Calculated properties

Crystal & Space group & Case & Theory & Remark & Result & expt. \\
\hline
ordered Cu$_2$Sn$_{0.5}$Ge$_{0.5}$ & Cmcm & - & DFT-PBEsol & - & bulk modulus B$_0$ 123 GPa & - \\
CuIn$_2$PS$_2$ & I$\bar{4}$m2 & temperature: 300 & hybrid DFT (HSE06) & - & highest principal lattice thermal conductivity at 300 K from the Peierls–Boltzmann equation with the HSE06 hybrid functional 8.83 W m-1 K-1; average lattice thermal conductivity without isotope scattering at 300 K from the Boltzmann transport equation using HSE06 8.33 W m-1 K-1; τ$_{4ph}$⁻¹/τ$_{tot}$⁻¹ for heat-carrying phonons at T = 300 K (HSE06, Boltzmann equation) 21.1 %; phonon mean free path at 50% cumulative lattice thermal conductivity at 300 K (BTE, HSE06) 213.8 nm; lattice thermal conductivity along the a axis at 300 K from the Boltzmann transport equation with HSE06 8.83 W m-1 K-1; κ$_{lat}$ along the b axis at 300 K from the phonon Boltzmann equation in HSE06 8.83 W m-1 K-1 & - \\
Cu$_2$ZnGeTeS$_3$ & Cm & - & strained cells' levels (r2SCAN, without spin-orbit coupling) & - & electron deformation potential 5.5 eV & - \\
K2MoO4 & C2/m & - & DFT (r2SCAN) & - & average volume per atom 18.1 Å³ per atom & volume 18.21 Å³/atom (diffraction) \\
MnCo3Si4 & R3 & (3-1-21) surface & DFT (r2SCAN) & - & surface energy 2.04 J/m² & - \\
Cd$_3$Te$_2$Se & Imm2 & temperature: 600, bands: hse06, carriers: holes, doping: 19 & strained cells' stresses (r2SCAN+rVV10) & - & longitudinal (P-wave) modulus fed into AMSET 65 GPa & - \\
Li$_2$GaAlTe$_4$ & I$\bar{4}$ & window: 150 450 & hybrid DFT (HSE06) & with a line 94% as strong at 196 cm⁻¹ & HSE06 frequency of the most intense Raman mode in the 150–450 cm⁻¹ range 303 cm^-1 & - \\
Cd$_2$Sn$_2$AsP$_3$ & C2 & - & Boltzmann equation in the hybrid HSE06 & - & off-diagonal share of the phonon thermal conductivity at 300 K calculated with HSE06 0.34 %; ratio of maximum to minimum directional lattice thermal conductivity at 300 K from the Boltzmann transport equation with HSE06 1.20; smallest eigenvalue of κ$_{lat}$ (HSE06, phonon BTE, T = 300 K) 13.19 W m-1 K-1; mean phonon Γ/ω (HSE06, 300 K) 0.8 %; HSE06-BTE ⟨κ$_l$⟩ at 300 K 14.50 W m-1 K-1 & - \\
Rb$_2$Sb$_3$Te$_6$ & C2/m & (11$\bar{1}$) facet & r2SCAN+rVV10 & - & surface energy 0.24 J/m² & - \\
β-magnesium molybdate & - & - & r2SCAN0, of the electrons alone, at long wavelengths & - & birefringence magnitude 0.020; index of refraction (n) 1.729 & refractive index 1.84 (powder, at 589 nm, greatest principal value, grain immersion in white light) \\
HfTaNi$_6$ & P$\bar{6}$m2 & (0001) facet, without spin polarization & DFT (r2SCAN) & - & surface energy 2.30 J/m² & - \\
AgCd$_2$GaTe$_4$ & Cm & - & hybrid DFT (HSE06) & - & calculated bandgap energy 0.39 eV & - \\
CaVO$_2$ & R$\bar{3}$m & - & r2SCAN+U with independent particles and r2SCAN+U's gap, at 589 nm & - & double refraction at 589 nm (if that is longer than the direct-gap wavelength) 0.138; refractive index at 589 nm (for photon energies below the direct gap) 2.36 & - \\
CaPd$_6$Sn$_4$ & P$\bar{6}$m2 & - & r2SCAN+rVV10, with independent particles & - & film k at 365 nm 2.29; Re(ñ) of the film at 365 nm 1.85 & - \\
Ti$_3$Si$_2$ & P4/mbm & - & DFT (r2SCAN) & - & Drude plasma frequency calculated with r2SCAN 3.47 eV; ρ(300 K) for 8 nm × 8 nm wire from r2SCAN 29.8 μΩ·cm; ρ$_{ph}$(77 K) from Ziman's formula with r2SCAN 2.66 μΩ·cm; electron mean free time in the Drude model at 300 K 13.0 fs; temperature coefficient of the phonon-limited resistivity at 300 K in r2SCAN 0.409 % per K; ratio of the largest to the smallest principal resistivity calculated with r2SCAN 1.90 & - \\
LuGe$_2$ & Cmcm & - & DFT (r2SCAN) & - & ρ(300 K) 23.6 μΩ·cm & - \\
Y$_2$CuAl$_3$ & Cm & - & DFT (r2SCAN) & - & modulus of rigidity (G) 57 GPa; modulus of elasticity in tension 138 GPa & - \\
LiNbN2 & Pnma & - & hybrid DFT (HSE06) & - & enthalpy of formation -1.03 eV per atom & - \\
Nb$_3$GaC$_2$ & P6$_3$/mmc & - & DFT (r2SCAN) & - & enthalpy of formation -0.64 eV per atom & - \\
YRhGa$_3$Ge & I4mm & - & DFT (r2SCAN) & - & r2SCAN resistivity of a square wire of width 8 nm at 300 K, including any spin-orbit correction 37.7 μΩ·cm; τ$_{Drude}$ (300 K, r2SCAN, SOC-corrected where applicable) 9.1 fs; r2SCAN Ziman electron-phonon resistivity at 77 K, SOC-corrected where applicable 6.28 μΩ·cm; Drude plasma frequency calculated with r2SCAN 4.03 eV; phonon-limited TCR at 300 K (r2SCAN, including any SOC correction) 0.351 % per K; r2SCAN electrical resistivity anisotropy ratio (max/min, including any SOC correction) 3.08 & - \\
Bi(N$_3$)$_3$ (bismuth triazide) & P$\bar{1}$ & - & hybrid DFT (HSE06) & - & calculated lowest direct bandgap 3.06 eV & - \\
Al$_{11}$O$_{15}$N & P1 & - & DFT (r2SCAN) & - & bulk modulus B$_0$ 220 GPa & - \\
Pd$_5$Te$_2$ & C2/m & - & r2SCAN+rVV10 & - & total magnetic moment per atom 0.00 μB per atom & - \\
Ga2BiSb & I-42d & (101) surface & r2SCAN+rVV10 & - & surface energy 0.70 J/m² & - \\